Calculated properties

| Compound | Space group | Method | Calculated band gap [eV] | observed |
|---|---|---|---|---|
| NaSn2As2 | R-3m | rev-vdW-DF2 | 0.0 | band gap = 0 eV (metallic, no gap) |